Ba2NiWO6 (Fm-3m), (100) surface; r2SCAN+U; surface energy per unit area: 1.25 J/m^2
La2O2(SO4) (C2/c); r2SCANh (remark: without LO-TO splitting); top zone-centre optical mode: 1171 cm^-1
RuIn₃ (P4₂/mnm); DFT (r2SCAN); net magnetization: 0.00 μB per atom
Tl2Ti2O5 (C2/m); hybrid DFT (HSE06); net magnetization: 0.00 μB per atom
CaCu₂SiSeS₃(001) surface (Cm); DFT (r2SCAN) (remark: may be polar); surface energy per unit area: 0.90 J/m^2
W3Al8 (C2/m), (112) surface; DFT (r2SCAN); electron work function: 4.37 eV
Zr₃Ni₆Al₂ (Im-3m); DFT (r2SCAN); net magnetization: 0.00 μB per atom
Ba₃ZnO₄ (Cmc2₁), light: 250, lifetime: 1, gap: HSE06, bands: semilocal; AMSET (on r2SCAN's bands); μ_n in the cell: 39.0 cm2/V·s; hole mobility in the cell: 0.6 cm2/V·s
Ga₅P₃Se₃ (Cc), carriers: electrons; HSE06 with spin-orbit coupling where it matters, at 300 K; electron density-of-states effective mass (HSE06): 1.35 m₀
Sr₁₄Nb₆O₂₉ (P1); r2SCAN+rVV10; net magnetization: 0.00 μB per atom
CsCl-type PdAl; DFT (r2SCAN); r2SCAN resistivity of a square wire of width 8 nm at 300 K, including any spin-orbit correction: 18.5 micro-ohm cm; electron transport relaxation time τ_tr at 300 K (Drude model, r2SCAN, incl. any SOC correction): 9.6 fs; Ziman resistivity ρ_e-ph at T = 77 K: 1.38 micro-ohm cm; plasma frequency ω_p (r²SCAN, with any spin-orbit correction): 8.29 eV; phonon-limited TCR at 300 K (r2SCAN, including any SOC correction): 0.355 % per K; ratio of worst-direction to best-direction resistivity in r2SCAN, after any SOC correction: 1.00
Zr2Nb2C3 (C2/m); anisotropic Eliashberg theory in r2SCAN; r2SCAN superconducting critical temperature from the anisotropic Eliashberg equations with any spin–orbit coupling (SOC) correction applied: 0.0 K
Ba₂NdAlO₅ (P2₁), temperature: 300, mass of: Ba, mass: 40.0; Boltzmann equation in r2SCAN, with Ba's mass set to 40; orientation-averaged phonon thermal conductivity at 300 K from the Boltzmann transport equation using r²SCAN and a modified mass for one element: 1.14 W m-1 K-1; maximum directional κ_L at 300 K from the r2SCAN phonon Boltzmann transport equation with one element's mass modified: 1.17 W m-1 K-1; minimum over directions of the lattice thermal conductivity κ_l at 300 K from r2SCAN Boltzmann transport with mass substitution on one element: 1.10 W m-1 K-1; κ_L,max/κ_L,min at 300 K (r²SCAN, BTE, mass of one element modified): 1.06; isotopically pure average lattice thermal conductivity at 300 K (r2SCAN, BTE, one element's mass changed): 1.14 W m-1 K-1; mean relative phonon linewidth at 300 K (BTE, r2SCAN, one element's mass changed): 6.90 %
Zn₃Ta₂O₈ (C2/c), gap: G0W0, wavelength: 589, thickness: 500; G0W0@r2SCAN; computed G₀W₀ quasiparticle gap to which the spectrum is aligned: 5.88 eV; vs experiment: band gap 4.5 eV (powder, UV-Vis diffuse reflectance)
polar Dion–Jacobson phase CsNdNb₂O₇; HSEsol; atomic volume: 14.9 Å³ per atom; vs experiment: volume 15.13 Å³/atom (diffraction)
La₅Bi₂O₁₂ (C2/m); DFT (r2SCAN); bulk elastic modulus: 121 GPa
CaFe₄O₆ (Cmcm); r2SCAN+rVV10; bulk elastic modulus: 184 GPa
LaLu₃S₆(30-1) surface (P2₁/m); DFT (r2SCAN); surface energy per unit area: 0.62 J/m^2
Hf₄C₃O(201) surface (Cmmm); DFT (r2SCAN); surface energy per unit area: 1.76 J/m^2
Ca₃(BO₃)₂ (calcium orthoborate) (Pnnm), temperature: 300; DFT (r2SCAN); lattice thermal conductivity along the c axis at 300 K (BTE, r2SCAN): 6.26 W m-1 K-1
V₂C (divanadium carbide) (P-3m1); r2SCAN+D4; atomic volume: 10.7 Å³ per atom; vs experiment: V2C (Pbcn): volume 10.99 Å³/atom (diffraction)
TiMnAs2 (P-3m1), (20-21) surface; DFT (r2SCAN); surface energy per unit area: 1.22 J/m^2
zinc blende mercury selenide (F-43m); r2SCAN+rVV10; shear modulus: 12 GPa; elastic modulus: 35 GPa; vs experiment: shear modulus 14.8 GPa (isotropic average of measured elastic constants)
Al2SbP (P-4m2); hybrid DFT (HSE06); atomic volume: 24.6 Å³ per atom